First-principles data

Within LDA, RuPdBaGe₂ (I4̄m2) is found to have an average volume per atom of 20 Å3/atom.

Pd6SnPb (R-3m) (2 + 2 superlattice) was studied in r²SCAN, where its average volume per atom equals 16 Å3/atom.

Within PBEsol, Zr2Sc2Co3Ga (P4/mmm) (4 + 4 superlattice) is found to have an average volume per atom of 16 Å3/atom.

Within PBEsol, Ga₂Ir (C2/m) is found to have an average volume per atom of 15 Å3/atom. In the lab, Ga2Ir (Cmcm) shows a volume of 15.32 Å³/atom (diffraction).

Within LDA, NbSeSH (R3m) (1/1 superlattice) is found to have an average volume per atom of 15 Å3/atom.

InNb₂TiMg₂ (Amm2) (1/1 superlattice) was studied in PBEsol, where its average volume per atom equals 19 Å3/atom.

Within r²SCAN, WNbC₂ (Pmm2) (3/3 superlattice) is found to have an average volume per atom of 11 Å3/atom.

Rh3Sn (Pm-3m) was studied in PET-OMAD-S (machine-learned potential), where its average volume per atom equals 15 Å3/atom.

1T-HfTe2 (P-3m1) was studied in LDA, where its average volume per atom equals 27 Å3/atom.

Within LDA, AlGaIn₂As₄ (Cm) is found to have an average volume per atom of 25 Å3/atom.

ZrPdPtSi2 (I-4m2) was studied in LDA, where its average volume per atom equals 15 Å3/atom.

SnCr₃ (P6₃/mmc) was studied in PET-OMat-S (machine-learned potential), where its average volume per atom equals 14 Å3/atom.